First-principles data

Q: What does PBEsol give for double perovskite WMgSr2O6 [I4/m] ((001) plane strained biaxially by -1%)?
A: The volume is 12.1 Å³ per atom.

Task: estimate the MACE-MPA-0 (machine-learned potential) result for the cesium silver tantalum sulfide Cs2AgTaS4 [Fddd] (uniaxial strain ε = +1% along [001]).
Answer: energy relative to the unstrained cell 0.196 meV/atom and uniaxial stress, positive in tension 0.179 GPa

Task: estimate the PBEsol result for ordered CdSe0.5Te0.5 [R3m].
Answer: volume 31.2 Å³ per atom

Q: What does GFN1-xTB (tight binding) give for PbSi3C2Ge2 [P3m1] (at 15 gigapascals)?
A: The volume is 15.2 Å³ per atom.

Task: estimate the r2SCAN result for MoIrGe2 [P21] (-1.6% biaxial strain in the (001) plane).
Answer: volume 15.1 Å³ per atom

Task: estimate the PET-MAD-S 1.6 (machine-learned potential) result for the Zr-Al compound ZrAl [P4/mmm] (remark: without LO-TO splitting).
Answer: highest zone-center phonon frequency 294 cm⁻¹

Q: What does PBEsol give for a sheet of MnZrPTe2?
A: The net magnetic moment is 0.33 μB per atom.

Q: What does MS2 give for the lutetium gold germanide LuAuGe [P6_3mc]?
A: The volume is 19.4 Å³ per atom.
In experiments on LuAuGe (P63mc), the volume is 19.68 Å³/atom (diffraction).

Task: estimate the rigid-ion Morse (force field) result for sillimanite (Al2SiO5) [Pnma] ((100) plane strained biaxially by +1.5%).
Answer: energy relative to the unstrained cell 4.404 meV/atom and mean in-plane stress, positive in tension 4.627 GPa

Task: estimate the PBE result for Pb6Se5Te [P3m1].
Answer: mean electron effective mass 0.23 electron masses

Task: estimate the PBE result for MnFe2Co2Ni7 [Pmmm].
Answer: density of states within about 0.4 eV of the Fermi level 0.877 states/eV per atom, spin polarisation near the Fermi level -36.39 % and largest spin moment on one atom 3.199 μB

Task: estimate the vdW-DF-cx result for HfN [P63/mmc].
Answer: volume 11.4 Å³ per atom
In the lab, HfN (Fm-3m) shows a volume of 11.53 Å³/atom (diffraction).

Task: estimate the PBEsol result for the Ba-Bi compound Ba4Bi3 [I-43d] (remark: doubtful).
Answer: density of states within about 0.4 eV of the Fermi level 0.616 states/eV per atom

Task: estimate the PBE result for a sheet of AgBP2S6 (-1.5% biaxial strain in its plane).
Answer: theoretical smallest direct gap 1.283 eV

Q: What does PET-OMAD-S (machine-learned potential) give for BiScO2Te [I4mm] ((110) plane strained biaxially by -3%)?
A: The volume is 16.9 Å³ per atom.

Q: What does mBJ give for the indium oxide In2O3 [C2/m]?
A: The theoretical band gap is 2.66 eV.
Experimentally, In2O3 (bixbyite) has an optical gap of 3.7 eV (onset of strong direct absorption, not the fundamental gap, optical absorption).

Q: What does optB88-vdW give for TiAsCl [P3m1]?
A: The bulk modulus is 33 GPa.

Q: What does PBE give for CrNiO2 [P3m1]?
A: The largest spin moment on one atom is 3.131 μB.

Q: What does PBE give for the strontium calcium molybdenum oxide Sr2CaMoO6 [Fm-3m] (at 3 gigapascals) (remark: doubtful)?
A: The hole mass (harmonic mean over directions) is 1.578 m_e.

Q: What does r2SCAN give for Fe5SbO8 [C2]?
A: The net magnetic moment is 0.01 μB per atom.

Q: What does HSE03 give for Zn4S2SeTe [P1] (P1 ordering, 54% unlike pairs)?
A: The theoretical band gap is 1.71 eV.

Task: estimate the PET-OMat-S (machine-learned potential) result for the Fe-Co-Ni compound FeCoNi [P3m1] ((0001) plane strained biaxially by +0.5%).
Answer: energy relative to the unstrained cell 0.647 meV/atom and mean in-plane stress, positive in tension 1.842 GPa

Q: What does PBEsol give for the Sr-In-Bi compound SrInBi [P6_3/mmc]?
A: The formation energy is -0.53 eV per atom.

Task: estimate the PBE result for the Ti-Ta compound TiTa [P4/mmm].
Answer: density 10.61 g/cm³, mean distance to the nearest neighbour 2.799 Å, lattice constant a 2.799 Å, lattice constant c 4.572 Å and mean distance from the Ti site to its 12 nearest neighbours 2.949 Å